Simulation summary

Calculations on fluorite UO<sub>2</sub> with revPBE+D3 yield a rigidity modulus μ of the isotropic aggregate of 90.3 GPa, an isotropic modulus of elasticity E of 236 GPa, a ν<sub>iso</sub> of 0.307, a C<sub>11</sub> of 377 GPa, a C<sub>12</sub> of 118 GPa and a C<sub>13</sub> of 118 GPa. In the lab, it shows a shear modulus of 87 GPa (ceramic, 298 K), a Young's modulus of 192.9 GPa (ceramic, 298 K, sample density 10.37 g/cm3), a Poisson's ratio of 0.324 (isotropic average of measured elastic constants), a C11 of 389.3 GPa (experiment of Fritz) and a C12 of 119 GPa (uraninite, 298 K). With vdW-DF3-opt2, we obtain for antifluorite Li<sub>2</sub>Se a volume per atom of 17.7 Å3/atom. Experiment gives it a volume of 18.05 Å³/atom (diffraction). Calculations on CdTe with optB88-vdW yield a frequency of the q = 0 transverse optical mode of 135 cm^-1. Measurements on CdTe (F-43m) find a zone-centre TO phonon of 140 cm⁻¹ (single crystal, 293 K, polished on pitch, infrared reflectivity). Calculations on Mo<sub>3</sub>Zn<sub>2</sub>O<sub>8</sub> (P6<sub>3</sub>mc) with PBE+D3 yield an a of 5.779 Å and a cell length c of 9.955 Å. When it is measured, a = 5.775, c = 9.915 Å (hexagonal). With LAK, we obtain for KSb (P2<sub>1</sub>/c) (on the r2SCAN+rVV10 structure) a calculated band gap of 1.03 eV. Experimentally, KSb (P21/c) has a band gap of 0.9 eV. Calculations on ZrCl<sub>3</sub> (P6<sub>3</sub>/mcm) with DFT-PBE yield an a of 7.260 Å and a cell length c of 6.074 Å. When it is measured, a = 6.36 Å (β-TiCl3 type, X-ray diffraction). With DFT-HSE06, we obtain for GaSb (on the r2SCAN+rVV10 structure) (remark: on the structure from r²SCAN+rVV10) a clamped-ion dielectric permittivity ε(∞) of 13.7. When it is measured, the electronic permittivity is 14.44. Calculations on MnGeP<sub>2</sub> (I-42d) with r²SCAN0 yield a site-resolved spin magnetic moment of Mn of 4.30 Bohr magnetons. With DFT-r2SCAN, we obtain for KOH (P2<sub>1</sub>/c) an E<sub>f</sub> of -1.44 eV/atom. In the lab, KOH (monoclinic, P21/m) shows a formation enthalpy of -424.7 kJ/mol (298.15 K). Calculations on B2 RuAl (Pm-3m) with PET-OMAD, Reuss's bound at 300 K, on a structure that the potential relaxed and DFT didn't yield a bulk modulus B of 198 GPa. Experiment gives it a bulk modulus of 208 GPa. With r²SCAN0, we obtain for In<sub>2</sub>Na<sub>2</sub>GeSe<sub>6</sub> (Cc) a calculated minimum direct energy gap of 3.44 eV. As measured, it has a band gap of 2.47 eV (powder, UV-vis-NIR diffuse reflectance). Calculations on GdAl2 (Fd-3m) with PBEsol, at 300 K with vibrations, on the crystal relaxed again in that yield a volume per atom of 20.3 Å3/atom. With r²SCAN+D4, we obtain for HgCl<sub>2</sub> (Pnma) an E<sub>f</sub> of -0.84 eV/atom. In experiments on it, the formation enthalpy is -224.3 kJ/mol (orthorhombic). With RPA, we obtain for MnFe<sub>2</sub>Si (Fm-3m) (on the r2SCAN structure) (remark: from α-Mn) an E<sub>f</sub> of -0.21 eV/atom. With PBE0, we obtain for rock-salt CsH (Fm-3m) a calculated band gap of 3.97 eV. In the lab, it shows a band gap of 4.4 eV (at zero pressure). With r²SCAN, harmonic, we obtain for anatase TiO<sub>2</sub> (remark: without LO-TO splitting) an ω<sub>max</sub>(Γ) of 631 cm^-1. Experiment gives TiO2 (I41/amd) a highest zone-centre phonon of 639 cm⁻¹ (anatase, powder, Raman).